Simulation summary

DFT-PBEsol run on La5Y3Sb8 (space group R-3m) finished: volume = 31.7 Å³/atom
DFT-PBEsol run on B2 TiIr finished: density of states within about 0.2 eV of the Fermi level = 1.530 states/eV per atom, mean Fermi velocity = 3.477 10⁵ m/s
DFT-PBEsol run on Mg2AlBiO6 (space group R3) finished: volume = 10.7 Å³/atom
MACE-MPA-0 (machine-learned potential) run on RbNaMgCdBi2 (space group Pmm2) finished: shear modulus (Hill average) = 7.52 GPa, Young's modulus (Hill average) = 19.60 GPa, Poisson's ratio (Hill average) = 0.304, longitudinal speed of sound in a polycrystal = 2.248 km/s, transverse speed of sound in a polycrystal = 1.194 km/s, elastic Debye temperature = 121.7 K
PET-MAD-S 1.6 (machine-learned potential) run on AgScPt2Ga2 (space group P-3m1) finished: elastic constant C44 = 40.69 GPa, Poisson's ratio (Hill average) = 0.346, longitudinal speed of sound in a polycrystal = 4.099 km/s, transverse speed of sound in a polycrystal = 1.990 km/s, elastic Debye temperature = 262.4 K
DFT (LDA) run on BaAuAlH6 (space group F-43m) finished: density of states within about 0.2 eV of the Fermi level = 0.127 states/eV per atom
vdW-DF run on KTlO (space group C2/m), ε_[100] = +0.8%, uniaxial finished: calculated smallest direct gap = 1.581 eV
rSCAN run on HfCoSi (space group Pnma), ε_biax = +2% in the (010) plane finished: calculated band gap = 0.00 eV
DFT-r2SCAN run on Cs2AgBr7 (space group I4/mmm) finished: volume = 37.0 Å³/atom
r2SCAN+rVV10 run on Sn3Sc6Te11Se (space group Cm) finished: mean distance from the Sc site to its 6 nearest neighbours = 2.948 Å
DFT-PBEsol run on ScNi5 (space group P6/mmm), +2.25% shear, axes [1-100] and [11-20] finished: net moment = 0.21 μB/atom
DFT-r2SCAN run on Zr3PdSi3 (space group C2/m), ε_biax = +3% in the (001) plane finished: calculated band gap = 0.00 eV
DFT-HSE06 run on ZrSn2S6 (space group P-31m) (remark: doubtful: it includes the strain energy of another functional's geometry) finished: energy of formation = -0.77 eV/atom
HLE17 run on dry ice (CO2) finished: calculated smallest direct gap = 8.456 eV
SevenNet-l3i5 (machine-learned potential) run on VMoCr2C2 (space group Pm) finished: bulk modulus = 247 GPa
SCAN+rVV10 run on 1T-VS2 (space group P-3m1), at 4.5 GPa finished: density of states within about 0.2 eV of the Fermi level = 0.668 states/eV per atom, mean Fermi velocity = 3.470 10⁵ m/s
HSE06+D3(BJ) run on monoclinic InSe (space group C2/m) finished: calculated smallest direct gap = 1.948 eV; vs lab value: InSe (rhombohedral, R3m): smallest direct gap 1.35 eV
PET-OMat-S (machine-learned potential) run on C4GeSi7 (space group P3m1) finished: volume = 14.3 Å³/atom
HSEsol run on VPdAu (space group Pmmm), ε_[001] = +2%, uniaxial finished: density of states within about 0.2 eV of the Fermi level = 0.404 states/eV per atom
DFT-HSE06 run on KAlTe2 (space group Immm) finished: calculated band gap = 2.07 eV
SevenNet-l3i5 (machine-learned potential) run on PtCo5Al6 (space group Cmmm) finished: lowest optical phonon at the zone centre (negative if imaginary) = 95.49 cm⁻¹
r2SCAN+D3(BJ) run on Bi2Sb2Te3S3 (space group Pm) (remark: doubtful: the gap is so narrow that the bands may be inverted) finished: mean electron mass = 0.16 m_e
r2SCAN+rVV10 run on 2H-CsNiF3, ferromagnetic finished: net moment = 0.40 μB/atom; vs lab value: CsNiF3 (phase not stated): saturation moment per atom 0.12 μB (4.2 K, not the form ordering near 2.7 K)
DFT-HSE06 run on Ag3PO4 (space group P-43m) finished: calculated smallest direct gap = 2.891 eV
DFT-HSE06 run on Tl3ClBr2 (space group P-3m1) finished: bulk modulus = 17 GPa
rev-vdW-DF2 run on HfTaSnTe6 (space group P3m1) finished: density of states within about 0.2 eV of the Fermi level = 0.596 states/eV per atom
DFT-r2SCAN run on Sc3Fe2Ru6Ni (space group R-3m) (remark: doubtful) finished: volume = 15.4 Å³/atom
PET-OMat-S+D3(BJ) (machine-learned potential) run on MgCd2Hg2S5 (space group R3m) finished: bulk modulus = 57 GPa
DFT-PBEsol run on KMg4As3 (space group R-3m) finished: hole mass (harmonic mean over directions) = 0.275 m_e
DFT-HSE06 run on Cr3C2 (space group Pnma), at 4.5 GPa finished: volume = 8.3 Å³/atom; vs lab value: Cr3C2 (Pnma) at ambient pressure: volume 8.98 Å³/atom (diffraction)
DFT-HSE06 run on MoSe3 (space group P6322) (remark: doubtful: the cell's symmetry or starting geometry may have kept it from a lower structure) finished: calculated band gap = 0.00 eV
r2SCAN+D3(BJ) run on AlInSi2Te6 (space group P312) finished: volume = 30.2 Å³/atom